Q: What does r2SCAN+rVV10 give for tetragonal LaNiAs<sub>2</sub>(110) surface (space group I-4m2) (spin-unpolarized)?
A: The γ<sub>surf</sub> is 0.78 J/m^2.

Q: What does r2SCAN meta-GGA give for cubic NiCd (space group Fd-3m)?
A: The net spin moment is 0.23 μB per atom.

Q: What does r2SCAN meta-GGA give for tetragonal Li<sub>2</sub>PtIn<sub>8</sub>(113) surface (space group P4/mmm)?
A: The vacuum work function is 4.05 eV.

Q: What does r2SCAN meta-GGA give for rhombohedral WRu<sub>5</sub>Si<sub>4</sub> (space group R-3m) (remark: the magnetic order is undecided)?
A: The maximum local magnetic moment is 0.34 μB, the magnetization is 0.06 T, the magnitude of the spin polarization at the Fermi level is 44 % and the magnetic energy difference ΔE = E<sub>other</sub> − E<sub>FM</sub> (lowest-energy other order) is 2 meV per magnetic atom.

Q: What does r2SCAN meta-GGA give for tetragonal Fe<sub>13</sub>Co<sub>3</sub>(210) surface (space group P4/mmm)?
A: The γ<sub>surf</sub> is 2.70 J/m^2.

Q: What does r2SCAN meta-GGA give for SrCa(O2)2 (space group C2/m)?
A: The enthalpy of formation is -2.09 eV per atom.

Q: What does r2SCAN meta-GGA give for rhombohedral AgBiS<sub>2</sub> (silver bismuth sulfide) (space group R-3m)?
A: The ρ<sub>calc</sub> is 7.11 g/cc, the energy relative to competing phases is 10 meV per atom and the cohesive energy E<sub>c</sub> is 3.08 eV per atom.
As measured, AgBiS2 (matildite, P-3m1) has a density of 6.9 g/cm³ (measured density).

Q: What does r2SCAN meta-GGA give for the (10-10) surface of TmMn6InSn5 (space group P-6m2)?
A: The γ<sub>surf</sub> is 0.97 J/m^2.

Task: estimate the r2SCAN meta-GGA result for tetragonal LaCo<sub>2</sub>Ge<sub>2</sub> (space group I4/mmm).
Answer: ρ<sub>calc</sub> 7.69 g/cc, energy relative to competing phases -13 meV per atom, cohesive energy E<sub>c</sub> 4.75 eV per atom and DOS at E<sub>F</sub> 0.64 per eV per atom

Q: What does r2SCAN meta-GGA give for monoclinic Ga<sub>4</sub>SnO<sub>8</sub> (space group C2/m)?
A: The ρ<sub>calc</sub> is 5.81 g/cc, the energy relative to competing phases is 10 meV per atom and the cohesive energy E<sub>c</sub> is 4.90 eV per atom.

Task: estimate the r2SCAN meta-GGA result for tetragonal Co<sub>5</sub>Al<sub>4</sub>Ge (space group P4/mmm).
Answer: enthalpy of formation -0.41 eV per atom

Task: estimate the r2SCAN+rVV10 result for rock-salt lead polonide.
Answer: atomic volume 36.3 Å³/atom
Measurements on it find a volume of 35.77 Å³/atom (diffraction).

Task: estimate the derived from diffusion Monte Carlo on cohesion (with LDA's fixed nodes) and from the RPA on formation and cohesion (on r2SCAN's orbitals) result for tetragonal Be<sub>2</sub>TeSe (space group P-4m2).
Answer: cohesive energy missed by the RPA 0.14 eV per atom

Task: estimate the HSE06 hybrid DFT result for HfO2 (space group P42/nmc).
Answer: calculated E<sub>g</sub> (direct) 6.44 eV
Measurements on HfO2 (phase not stated) find a smallest direct gap of 5.9 eV.

Task: estimate the r2SCAN meta-GGA result for rhombohedral Cs<sub>2</sub>AgAlF<sub>6</sub> (space group R-3m).
Answer: enthalpy of formation -3.06 eV per atom

Q: What does r2SCAN meta-GGA give for hexagonal Mn<sub>2</sub>RhC (space group P6<sub>3</sub>/mmc)?
A: The shear elastic modulus is 96 GPa and the elastic modulus (E) is 248 GPa.